Calculated properties

[r2SCAN+rVV10] U2TeSe2 [Pnma, No. 62]: volume = 27.5 Å³ per atom
[r2SCAN meta-GGA] CsPbTaO5 [C2/m, No. 12]: volume = 17.4 Å³ per atom
[r2SCANh] post-perovskite CaRhO3: volume = 11.0 Å³ per atom
[r2SCAN meta-GGA] LiIr3 [P63/mmc]: volume = 13.5 Å³ per atom [measured: LiIr3 (Imm2): volume = 13.57 Å³/atom (diffraction)]
[r2SCAN meta-GGA] Nb6Co4Al3 [C2/m, No. 12]: volume = 14.8 Å³ per atom
[r2SCAN+rVV10] MnCoAs [P-62m, No. 189]: volume = 13.0 Å³ per atom
[r2SCAN meta-GGA] CaEuBe2O4 [I-4]: volume = 10.7 Å³ per atom
[r2SCAN meta-GGA] Sr2ZnF6 [Cmce]: volume = 13.3 Å³ per atom
[r2SCAN meta-GGA] VFe2Co [Fm-3m, No. 225]: volume = 12.1 Å³ per atom
[DFT (PBE)] ZrO2 [Cmcm]: volume = 22.5 Å³ per atom [measured: ZrO2 (P21/c): volume = 11.73 Å³/atom (298 K, diffraction)]
[r2SCAN+rVV10] Cs2Mg(CO3)2 [R-3m]: volume = 14.9 Å³ per atom
[rev-vdW-DF2] TlIrO3 [R-3, No. 148]: volume = 16.1 Å³ per atom
[r2SCAN meta-GGA] BeMoO4 [I-4]: volume = 19.1 Å³ per atom
[r2SCAN meta-GGA] ThMoPd6 [P63/mmc, No. 194]: volume = 16.8 Å³ per atom
[r2SCAN+rVV10] Na4SiSe4 [P-421c, No. 114]: volume = 24.8 Å³ per atom [measured: Na4SiSe4 (Pnma): volume = 25.83 Å³/atom (294 K, diffraction)]
[r2SCAN meta-GGA] ordered Cs0.5Li0.5AsO3 [C2, No. 5]: volume = 18.1 Å³ per atom
[DFT (PBE)] Rb2PdO2 [Immm, No. 71]: volume = 18.7 Å³ per atom
[r2SCAN+rVV10] TlAgCdSe2 [P3m1, No. 156]: volume = 26.6 Å³ per atom
[r2SCAN meta-GGA] Mn2CoPdN [P4/mmm, No. 123]: volume = 12.1 Å³ per atom
[r2SCAN meta-GGA] Ti2O3 [Immm]: volume = 10.5 Å³ per atom [measured: Ti2O3 (R-3c): volume = 10.44 Å³/atom (diffraction)]
[r2SCAN meta-GGA] CaIrAl4Si2 [P4/mmm, No. 123]: volume = 17.9 Å³ per atom
[r2SCAN+U] Ba2FeO3 [P21/c]: volume = 19.4 Å³ per atom
[DFT (PBE)] HoHg2 [P6/mmm, No. 191]: volume = 24.1 Å³ per atom [measured: volume = 23.07 Å³/atom (diffraction)]
[r2SCAN meta-GGA] RbAgCrO4 [P31c, No. 159]: volume = 18.3 Å³ per atom
[DFT (PBE)] KMnBi [P4/nmm]: volume = 31.4 Å³ per atom
[r2SCAN meta-GGA] Ac2NiFeO6 [Fm-3m, No. 225]: volume = 12.2 Å³ per atom
[r2SCAN meta-GGA] MgSi(OH)6 [P1]: volume = 7.0 Å³ per atom
[DFT (PBE)] RbVCl3 [P63/mmc]: volume = 26.7 Å³ per atom [measured: volume = 25.77 Å³/atom (diffraction)]
[r2SCAN meta-GGA] KBe2H5 [P6mm]: volume = 10.7 Å³ per atom
[r2SCAN+rVV10] LiBa2(HF2)F4 [Amm2, No. 38]: volume = 12.6 Å³ per atom
[r2SCAN+rVV10] Ta3Se2 [P-3m1, No. 164]: volume = 20.3 Å³ per atom
[r2SCAN+rVV10] Cs2PdICl5 [I4mm, No. 107]: volume = 30.1 Å³ per atom